With r²SCAN, we obtain for Ta4InGeC2 (P-6m2) a heat of formation of -0.5 eV per atom. With r²SCAN, we obtain for K4BaU3O12 (Im-3m) an average volume per atom of 17 Å³/atom. In experiments on K4BaU3O12 (Im-3m), the volume is 16.59 Å³/atom (diffraction). With r2SCAN+rVV10 shifted to the HSE06 gap, we obtain for LiTl₂CuTe₂ (No. 72) a refractive index n (λ → ∞) of 3.41, a high-frequency dielectric constant of 11.6, an optical constant n at 589 nm of 4.39, a Δn(λ → ∞) of 0.116, a birefringence Δn at 589 nm of 0.525 and a direct-transition absorption onset at α = 1 × 10⁴ cm⁻¹ of 1.70 eV. With r2SCAN+rVV10, we obtain for K2CuSbCl6 (P1) an average volume per atom of 28 Å³/atom.